DFT results

Calculations on BaNiO2 (space group P3121, No. 152) (↑↑↓) with DFT (PBEsol) (remark: doubtful) yield a net magnetization of 0.10 μB per atom.
Measurements on CaMoO4 (tetragonal scheelite, I41/a) at ambient pressure find a band gap of 3.79 eV (powder, UV-vis diffuse reflectance). With DFT (PBEsol), we obtain for CaMoO4 (space group I41/a, No. 88) (under 16 GPa pressure) a theoretical electronic band gap of 3.28 eV.
With WC, we obtain for ScPt5Sb (space group P4/mmm, No. 123) (under 4.5 GPa pressure) a mean density of states in a window of roughly ±0.2 eV centred on EF of 0.160 states/eV per atom.
Calculations on CdZn2HgTe4 (space group I-4, No. 82) with DFT (PBEsol) yield a theoretical minimum direct energy gap of 0.488 eV.
With MACE-MPA-0 (machine-learned potential), we obtain for Sc2CoIn (space group P4/mmm) a K0 of 85 GPa.
With DFT (r2SCAN), we obtain for In2AlP3 (space group C2/m) (+0.75% biaxial strain in the (001) plane) a cell volume per atom of 20.0 Å3/atom.
With SevenNet-0 (machine-learned potential), we obtain for PdCo3Ni3 (space group R3m, No. 160) a G_VRH of 61.55 GPa, a modulus of elasticity (Hill average) of 168.6 GPa, an elastic stiffness coefficient c11 of 334.7 GPa, an elastic stiffness coefficient c12 of 191.7 GPa, an elastic stiffness coefficient c13 of 137.9 GPa and an elastic stiffness coefficient c33 of 342.9 GPa.
With DFT (r2SCAN), we obtain for W3GaC2 (space group P63/mmc, No. 194) (ε_biax = -1.6% in the (0001) plane) a relative change in the (0001) interplanar spacing of 1.590 %.
With hybrid DFT (HSE06), we obtain for Cd2InSbO6 (space group R3, No. 146) (+2.25% [0001] uniaxial strain, lateral dimensions fixed) an average nearest-neighbor distance ⟨dNN⟩ of 2.063 Å, a shortest center-to-vertex distance in the Sb coordination polyhedron of 1.991 Å and a distance from antimony to the furthest atom in its first coordination sphere of 2.020 Å.
In experiments on K2MnSe2 (Ibam), a = 7.166, b = 13.193, c = 6.44 Å (diffraction, on the paper's own axes). With DFT (r2SCAN), we obtain for K2MnSe2 (space group Ibam) (remark: not the ground state) a length of lattice vector a of 7.087 Å, a lattice constant b of 13.24 Å, a lattice parameter c of 6.524 Å, a density of 3.159 g/cc and an average nearest-neighbor distance ⟨dNN⟩ of 2.858 Å.
With DFT (LDA), we obtain for CrCl6 (space group P-31m, No. 162) (at the lattice parameters of MoCl6) a largest on-site spin moment of 0.774 μ_B.
Calculations on Ti2Co5NiAl4 (space group I4/mmm, No. 139) (+1.5% [001] uniaxial strain, lateral dimensions fixed) with SevenNet-0 (machine-learned potential) yield an E_strain of 1.826 meV atom⁻¹ and a tension-positive uniaxial stress of 3.084 GPa.
With DFT (PBEsol), we obtain for Mn6Bi2P (space group P-62m, No. 189) (opposite spins on successive (0001) layers) a mean density of states in a window of roughly ±0.2 eV centred on EF of 1.060 states/eV per atom, a spin polarization ratio near the Fermi energy of -16.57 %, a largest on-site spin moment of 3.074 μ_B and an energy referenced to the solution from a ferromagnetic initial guess of 120.1 meV per Mn atom.
Calculations on WTi3O8 (space group Immm, No. 71) (+2.4% biaxial strain in (001), no Poisson relaxation) with MACE-MPA-0 (machine-learned potential) yield an E_strain of 18.45 meV atom⁻¹ and an average in-plane normal stress (+ tensile, − compressive) of 10.40 GPa.
With r2SCAN+rVV10, we obtain for Mg5Ir6Al (space group Immm, No. 71) a cell volume per atom of 14.3 Å3/atom.
With HISS, we obtain for Sc4Po3Te (space group Pm-3m) a mean density of states in a window of roughly ±0.2 eV centred on EF of 0.797 states/eV per atom, a G_VRH of 19.23 GPa, a modulus of elasticity (Hill average) of 52.47 GPa, an elastic stiffness coefficient c11 of 153.8 GPa, an elastic stiffness coefficient c12 of 19.78 GPa and an elastic stiffness coefficient c44 of 5.34 GPa.